Simulation summary

## NaLiSi2 (C2/c)
HSE06@PBE results
computed lowest direct band-gap energy E_dir: 1.337 eV

## Si7C6Ge (R3m), pressure: 2 GPa
GFN1-xTB (tight binding) results
computed electronic band gap: 0.00 eV

## YLuAl2O6 (P-3m1)
revPBE results
computed lowest direct band-gap energy E_dir: 3.955 eV

## GeTi3O8 (Pmmm)
revPBE results
CBM effective mass: 0.63 m₀

## Ga2BAs3 (P3m1)
PBE results
lowest optical-branch frequency at the BZ center (negative for an imaginary mode): 55.65 cm⁻¹

## AlB4N5 (R3m), +1% biaxial strain in the (10-10) plane
GFN1-xTB (tight binding) results
hole effective mass (harmonic mean over directions): 2.749 m₀
energy relative to the unstrained structure: 2.896 meV/atom
mean biaxial stress (tension positive): 6.578 GPa

## Pb2YNbO6 (Fm-3m)
SevenNet-l3i5 (machine-learned potential) results
remark: without LO-TO splitting
highest optical phonon frequency at Γ: 794 cm⁻¹

## GeC (P3m1), -4.5% biaxial (0001) strain at constant perpendicular cell length
MACE-MPA-0 (machine-learned potential) results
lowest optical-branch frequency at the BZ center (negative for an imaginary mode): 89.32 cm⁻¹

## A-type Pr2O3
MACE-MPA-0 (machine-learned potential) results
average volume per atom: 16.1 Å3/atom
measured: Pr2O3 (P321): volume 15.40 Å³/atom (diffraction)

## KCu2TaSe4 (Ama2), +2% (010) biaxial strain
PBEsol results
average volume per atom: 25.4 Å3/atom
measured: unstrained KCu2TaSe4 (Ama2): volume 25.52 Å³/atom (diffraction)

## TiRu2Al (P4/mmm)
PBEsol results
ΔHf: -0.72 eV per atom

## MoCrSi2 (P21), -1.6% biaxial strain in the (001) plane
PBEsol results
remark: doubtful
net magnetization: 0.00 μB/atom

## CdMnSSe (R3m), -2% (0001) biaxial strain
PBEsol results
average volume per atom: 18.9 Å3/atom

## Si3Ge3N8 (R3)
SevenNet-0 (machine-learned potential) results
average volume per atom: 10.6 Å3/atom

## rhombohedral Sb (R-3m), +1% biaxial strain in the (0001) plane
SevenNet-0 (machine-learned potential) results
average volume per atom: 32.4 Å3/atom
measured: unstrained Sb (R-3m): volume 30.21 Å³/atom (299 K, diffraction)

## Fe2CoNiB2 (Cm)
SevenNet-0 (machine-learned potential) results
ΔHf: -0.32 eV per atom

## CdI2-type RhTe2
PBE+D3(BJ) results
a: 3.910 Å
c lattice constant: 5.265 Å
density: 8.530 g/cm3
average distance from each atom to its closest neighbor: 2.646 Å
measured: a = 3.92, c = 5.41 Å (CdI2 type, high-temperature form), density 8.26 g/cm³ (X-ray density)

## Rb2VCS (P-6m2)
RPBE results
remark: doubtful: it includes the strain energy of another functional's geometry
ΔHf: 0.22 eV per atom

## CdIn2Se2Te2 (C2)
SevenNet-l3i5 (machine-learned potential) results
lowest optical-branch frequency at the BZ center (negative for an imaginary mode): 43.42 cm⁻¹

## ZrTiO4 (Cmmm), uniaxial strain ∥ [001]: +0.75%
r2SCAN results
computed lowest direct band-gap energy E_dir: 2.525 eV
measured: unstrained ZrTiO4 (alloy, Pbcn): band gap 3.65 eV (diffuse reflectance at room temperature)

## tetragonal Ruddlesden-Popper Sr3Hf2O7, uniaxial strain ∥ [110]: +2%
PBEsol results
CBM effective mass: 0.50 m₀

## GeSSe, atomically thin sheet
PBE results
remark: doubtful
electron affinity χ: 5.90 eV

## AgAsSe2 (P3m1)
PBE results
ΔHf: -0.06 eV per atom
measured: AgAsSe2 (phase not stated): formation enthalpy -54.4 kJ/mol (298 K, EMF)

## B2NP (P-6m2)
vdW-DF results
remark: doubtful: the gap is so narrow that the bands may be inverted
hole effective mass (harmonic mean over directions): 0.159 m₀